DFT results

Crystal; Symmetry; System; Method; Remark; Result; observed
body-centered tetragonal Sn; I4/mmm; relaxed from I4/mmm; GFN1-xTB (tight binding); doubtful: it relaxed to a cell whose proportions differ from the given one's by over 8%; atomic volume 19.8 Å^3/atom; volume 29.51 Å³/atom (diffraction)
SnSSe; P3m1; (0001) biaxial strain, ε = +2.4%; DFT (r2SCAN); -; theoretical E_g (direct) 1.105 eV; -